crystal  space group  theory  K$_{0}$ [GPa]  observed
monoclinic Be$_{5}$Te$_{3}$Se$_{2}$  C2  r²SCAN  66  -
monoclinic Be$_{2}$Sn$_{2}$SbP$_{3}$  C2  r²SCAN  71  -
triclinic Mn$_{13}$Fe$_{11}$O$_{32}$  P$\bar{1}$  r²SCAN+U  168  -
orthorhombic LaCu$_{4}$Al$_{2}$  Pnma  r²SCAN  106  -
C15 ScIr$_{2}$  Fd$\bar{3}$m  r²SCAN  236  -
tetragonal CrIr$_{2}$Zn  P4/mmm  r²SCAN  234  -
orthorhombic GdYGa$_{2}$O$_{6}$  Pmc2$_{1}$  r²SCAN  198  -
GdBrF2  P21/m  r²SCAN  59  -
monoclinic LuTiO$_{3}$Br  C2/m  r²SCAN  96  -
orthorhombic NbPd$_{2}$Pt  Pmmn  r²SCAN  228  -
orthorhombic Nb$_{2}$MoCr  Immm  r²SCAN  145  -
xenotime YPO4  I41/amd  r²SCAN+rVV10  156  bulk modulus = 149 GPa (zircon, 300 K, synchrotron powder XRD)
AcSn5  Immm  r²SCAN  53  -
tetragonal Lu$_{2}$GeTe  I4$_{1}$/amd  r²SCAN+rVV10  69  -
Na2MnSnO4  P2/m  r²SCAN+U  104  -
tetragonal ZrNbGa  I4/mmm  r²SCAN+rVV10  142  -